Computed values

Cu2GaAlO4 (Pnnm) was studied in DFT-HSE06, where its calculated minimum direct band gap equals 3.107 eV.
AgO8Se2Tl (C2/m) was studied in TASK, where its calculated minimum direct band gap equals 0.899 eV.
Within DFT-r2SCAN, BaO6Sc2Sn (R3) is found to have a calculated minimum direct band gap of 3.752 eV.
Ga2O11Si3Sn (P1) was studied in HSE06+D3(BJ), where its calculated minimum direct band gap equals 4.632 eV, its GH equals 31.74 GPa, its Young's modulus (Voigt–Reuss–Hill average) equals 78.49 GPa and its νH equals 0.236.
akimotoite (MgO3Si) (R-3) (under +2.25% shear between [11-20] and [0001]) was studied in DFT-HSE06, where its calculated minimum direct band gap equals 8.291 eV, its strain energy per atom equals 1.466 meV atom⁻¹ and its shear stress τ equals 2.392 GPa. As measured, unstrained MgO3Si (enstatite, Pbca) has a band gap of 8.8 eV (300 K, normal-incidence specular reflectance).
BiKO6Y2 (R3) (at 8 GPa) was studied in GW (G0W0@HSE06), where its calculated minimum direct band gap equals 4.383 eV.
MgTe (R3m) (+1% equibiaxial strain in (0001), other strain components zero) was studied in DFT-r2SCAN, where its calculated minimum direct band gap equals 3.008 eV. As measured, unstrained MgTe (F-43m) has a band gap of 3.5 eV (quoted in the Experimental column of Table 1).
Lu3S8Sc (P1) (keeping the YLu3S8 lattice) was studied in DFT-HSE06, where its calculated minimum direct band gap equals 3.001 eV.
CsSiH3 (P21/m) was studied in DFT-HSE06, where its calculated minimum direct band gap equals 3.039 eV.
BeCdSeTe3Zn2 (Pm) (at 4 GPa) was studied in HSE12, where its calculated minimum direct band gap equals 2.222 eV.
Cd2Hg2Se5Zn (R3m) (under biaxial strain of +1.2% in the (10-10) plane) was studied in r2SCAN0, where its calculated minimum direct band gap equals 1.366 eV, its strain energy per atom equals 1.992 meV atom⁻¹ and its mean biaxial stress (tension positive) equals 0.974 GPa.
Within evGW0@r2SCAN, O6TeW (R-3) is found to have a calculated minimum direct band gap of 4.207 eV.
wurtzite BP (P63mc) (under biaxial strain of -1% in the (0001) plane) was studied in DFT-HSE06, where its calculated minimum direct band gap equals 3.730 eV. In experiments on BP (F-43m), the smallest direct gap is 4.25 eV (film, photo- and electroreflectance).
Within DD-PBE0, InO4ScZn (Imma) is found to have a calculated minimum direct band gap of 4.801 eV.
Within DFT-r2SCAN, C2CuN3 (Cmcm) (under biaxial strain of +1% in the (010) plane) is found to have a calculated minimum direct band gap of 2.865 eV.
Within DFT-PBEsol, Br4I2InNaSr2 (P1) is found to have a calculated minimum direct band gap of 3.247 eV.